Computed values

compound; symmetry; case; method; remark; result; experimental value
PbBi2HfO6; No. 146; -; HSE06; "doubtful: two programs disagree under PBEsol; without LO-TO splitting"; top optical phonon 626 cm-1; -
TaSe2; No. 166; -2.25% strain applied along the [11-20] axis; r2SCAN+D3(BJ); -; "density of states within about 0.2 eV of the Fermi level 0.512 states/eV per atom; mean Fermi velocity 5.245 10⁵ m/s; energy relative to the unstrained cell 4.927 meV/atom; uniaxial stress, positive in tension -3.190 GPa"; -
ordered Cd0.8Hg0.2S0.2Se0.8; No. 160; -; WC; doubtful: it includes the strain energy of another functional's geometry; energy of formation -0.48 eV/atom; -
tetragonal ZrO2; -; -; r²SCAN; -; calculated band gap 4.57 eV; band gap = 5.8 eV (tetragonal)
alpha-PbO2-type GeO2; -; (001) in-plane biaxial strain of -1.5%; r²SCAN; -; static permittivity 12.3; unstrained GeO2 (P42/mnm): static permittivity = 14.5 (single crystal, in the basal plane, infrared reflectance)
EuGe2-type CaSi2; P-3m1; -; r²SCAN; -; "lattice constant a 3.880 Å; lattice constant c 4.934 Å; density 2.484 g/cm³; mean distance to the nearest neighbour 2.607 Å; mean distance from Ca to its 6 nearest neighbours 3.034 Å"; "a = 3.85, c = 5.2 Å (diffraction); CaSi2 (R-3m): density = 2.5 g/cm³ (298 K)"
Ba2ZrTaO6; No. 225; -; r²SCAN; -; "density 7.462 g/cm³; mean distance to the nearest neighbour 2.218 Å; lattice constant a 8.302 Å; mean distance from the Zr site to its 6 nearest neighbours 2.125 Å"; -
CaOBr; C2/m; -; LDA; -; hole mass (harmonic mean over directions) 0.967 m_e; -
SrMgZn; No. 129; -; PBEsol; -; volume 27.2 Å³/atom; -
SrSnN2; No. 122; -; PBEsol; -; mean electron mass 0.22 m_e; -
LaPd2GeSi; No. 107; same cell size and shape as LaCu2GeSi; SevenNet-l3i5 (machine-learned potential); -; lowest optical phonon at the zone centre (negative if imaginary) 98.19 cm⁻¹; -
Hf3TiIn; No. 44; +3% strain applied along the [100] axis; HSE06; -; "density of states within about 0.2 eV of the Fermi level 0.586 states/eV per atom; energy relative to the unstrained cell 5.043 meV/atom; uniaxial stress, positive in tension 2.466 GPa"; -